zircon (ZrSiO$_4$) was studied in HSE06+D3, where its effective isotropic shear modulus μ equals 111 GPa, its Young's modulus (isotropic average) equals 288 GPa, its ν (polycrystalline) equals 0.299, its elastic stiffness coefficient c$_{11}$ equals 444 GPa, its elastic stiffness coefficient c$_{12}$ equals 71.4 GPa and its elastic stiffness coefficient c$_{13}$ equals 160 GPa. When it is measured, the shear modulus is 108.92 GPa (zircon, single crystal, 298 K, Hill average from single-crystal elastic constants, ultrasonic pulse), the Young's modulus is 195 GPa (zircon, ceramic, 298 K, monolithic, average of four samples, flexure load-deflection), the Poisson's ratio is 0.25 (zircon, 298 K), the C11 is 423.7 GPa (ultrasonic pulse superposition and phase comparison), the C12 is 69.2 GPa (zircon) and the C13 is 154 GPa (zircon).
half-Heusler HfPtSn was studied in PBE, where its lattice parameter a equals 6.383 Å. Experiment gives it a = 6.31 Å (diffraction).
LiFePO4 in Pnma was studied in PBE0 (remark: of the electrons alone, at long wavelengths), where its n equals 1.70 and its birefringence Δn equals 0.0101. As measured, it has a refractive index of 1.7 (triphylite, at 589 nm, middle principal value) and a size of the birefringence of 0.008 (triphylite).
Within LDA, cubic lithium oxide in Fm-3m is found to have a calculated smallest direct gap of 5.88 eV.